First-principles data

| Formula | Space group | Case | expt. | Functional | Remark | Result |
|---|---|---|---|---|---|---|
| monoclinic Cd4 S1 Se1 Te2 | Pm, monoclinic | +1% [010] uniaxial strain | - | GGA-PBE | - | strain energy per atom 0.342 meV per atom; uniaxial stress (+ tensile, − compressive) 0.393 GPa |
| BN | P-6m2 | - | BN (phase not stated): formation enthalpy = -254.4 kJ/mol (298 K) | r2SCAN meta-GGA | doubtful: it includes the strain energy of another functional's geometry | ΔEf 1.41 eV atom⁻¹ |
| rhombohedral Pt1 Te1 | R-3m, rhombohedral | under biaxial strain of +2% in the (0001) plane | - | PBE+rVV10L | - | DOS within ~0.2 eV of EF 0.483 states/eV per atom; mean magnitude of the group velocity on the Fermi surface 8.167 10⁵ m/s |
| tetragonal S2 Si1 | P42/nmc, tetragonal | - | - | r2SCAN meta-GGA | - | theoretical direct band gap 2.320 eV |
| L12 PdCu3 | Pm-3m, cubic | under biaxial strain of -3% in the (001) plane | unstrained PdCu3 (Pm-3m): volume = 12.56 Å³/atom (diffraction) | PET-MAD-S 1.6 (machine-learned potential) | - | volume per atom 12.0 A^3/atom |
| orthorhombic Ge1 In1 Pd2 | C222, orthorhombic | - | - | r2SCAN meta-GGA | - | distance from Pd to its farthest first-shell neighbor 3.036 Å |
| monoclinic N5 Nb3 Ta2 | C2/m, monoclinic | pressurized to 4 GPa | - | GGA-PBEsol | - | DOS within ~0.2 eV of EF 0.394 states/eV per atom |
| orthorhombic Co2 Nb1 Ru2 Ta1 | Imm2, orthorhombic | - | - | r2SCAN meta-GGA | - | distance from Ta to its farthest first-shell neighbor 3.005 Å |
| NaCl-type ScBi | - | +1% [111] uniaxial strain | - | PET-MAD-S 1.6 (machine-learned potential) | - | lowest optical-branch frequency at the BZ center (negative for an imaginary mode) 178.3 1/cm |
| tetragonal O6 Pb2 Ti1 Zr1 | I4mm, tetragonal | - | PbZr0.5Ti0.5O3 (alloy, P4mm): refractive index = 2.54 (film, ellipsometry at 633 nm); PbZr0.5Ti0.5O3 (perovskite, P4mm): electronic permittivity = 5.64 (film, spectroscopic ellipsometry) | GGA-PBEsol | - | ⟨ε∞⟩ 6.872; long-wavelength refractive index n∞ averaged over polarisation directions 2.622; refractive index difference ne − no -0.061 |
| orthorhombic K1 La1 O6 Ti2 | Amm2, orthorhombic | +2% [001] uniaxial strain | - | GGA-PBE | - | lowest optical-branch frequency at the BZ center (negative for an imaginary mode) 68.26 1/cm; ⟨ε∞⟩ 5.877; long-wavelength refractive index n∞ averaged over polarisation directions 2.424 |
| BaPbHf2O6 | P4/mmm | - | - | SevenNet-0 (machine-learned potential) | without LO-TO splitting | ω_max(Γ) 730 1/cm |
| tetragonal Cs1 F4 K1 Mn1 | I4mm, tetragonal | constrained to the RbKMnF4 lattice | - | r2SCAN meta-GGA | - | theoretical VBM–CBM gap 2.78 eV |
| Ba2ZnSeO6 | Fm-3m | on the lattice of Ba2ZnTeO6 | - | GGA-PBE | - | lowest optical-branch frequency at the BZ center (negative for an imaginary mode) 24.23 1/cm |
| monoclinic C2 Ge1 Si5 | Cm, monoclinic | - | - | GGA-PBE | - | DOS within ~0.2 eV of EF 0.245 states/eV per atom |
| Janus SnSSe | P3m1, trigonal | +3.6% strain along [11-20], no Poisson relaxation | - | PBEsol+D3 | - | hole effective mass (harmonic mean over directions) 0.542 m0; strain energy per atom 10.60 meV per atom; uniaxial stress (+ tensile, − compressive) 3.822 GPa |
| In2AlSb2As | P3m1 | +2.4% biaxial strain in the (0001) plane | - | r2SCAN meta-GGA | - | volume per atom 32.1 A^3/atom |
| WMo5N6 | C2/m | - | - | GGA-PBEsol | - | DOS within ~0.4 eV of EF 0.460 states/eV per atom |
| tetragonal Al2 As3 Ga1 | I-4m2, tetragonal | under biaxial strain of +2% in the (001) plane | - | GGA-PBE | - | strain perpendicular to the (001) plane -1.869 % |
| Ti4AlN3 | P63/mmc | +2.4% uniaxial strain along [11-20], other dimensions held | - | PET-MAD-S 1.6 (machine-learned potential) | - | strain energy per atom 6.966 meV per atom; uniaxial stress (+ tensile, − compressive) 8.117 GPa |
| cubic SrZrO3 | Pm-3m, cubic | - | - | PET-OMAD-S (machine-learned potential) | without LO-TO splitting | ω_max(Γ) 556 1/cm |
| trigonal Al1 Hf1 N3 Ti3 | P-3m1, trigonal | - | - | DFT-LDA | - | volume per atom 11.4 A^3/atom |
| trigonal In1 N3 Sc2 | P-3m1, trigonal | - | - | GGA-PBE | - | stiffness matrix element C13 89.24 GPa; stiffness matrix element C33 366.9 GPa; stiffness matrix element C44 91.27 GPa; Poisson's ratio (Voigt–Reuss–Hill average) 0.245; longitudinal wave velocity of the polycrystalline aggregate 7.712 km s⁻¹; transverse sound velocity vt of the polycrystalline aggregate 4.479 km s⁻¹ |
| rhombohedral Cd1 Te2 Zn1 | R3m, rhombohedral | - | - | GGA-PBEsol | - | ΔEf -0.37 eV atom⁻¹ |